B3LYP run on orthorhombic NaAsSe2 (Pbca) finished: theoretical minimum direct energy gap = 2.26 eV; vs measured: NaAsSe2 (Pc): band gap 1.75 eV (powder, optical absorption edge)
vdW-DF-cx run on ceria (CeO2) finished: theoretical minimum direct energy gap = 1.99 eV; vs measured: smallest direct gap 3.37 eV (fluorite, powder, diffuse reflectance)